Ba₂CaSi₆ (P-3m1, #164) by PET-OMat-S (machine-learned potential) (remark: without LO-TO splitting) → highest zone-center phonon 418 cm-1
Ga₂Na₆Zn (C2/m, #12), at the lattice parameters of Na₆ZnSn₂ by PBEsol → mean distance to the nearest neighbour 2.932 Å, mean distance from the Ga site to its first shell of neighbours 2.467 Å
NbTe2 (P63/mmc) by r²SCAN+rVV10 (remark: without LO-TO splitting) → highest zone-center phonon 258 cm-1 [measured: NbTe2 (monoclinic distorted 1T, C2/m): highest zone-centre phonon = 254.1 cm⁻¹ (Raman spectroscopy)]
orthorhombic perovskite lanthanum chromite, alternating spin-up and spin-down (001) planes by HSE06 → theoretical smallest direct gap 4.035 eV, largest spin moment on one atom 2.423 μB [measured: LaCrO3 (Pnma): band gap = 3.21 eV (powder); LaCrO3 (perovskite, Pnma): ordered moment = 2.8 μB (for Cr)]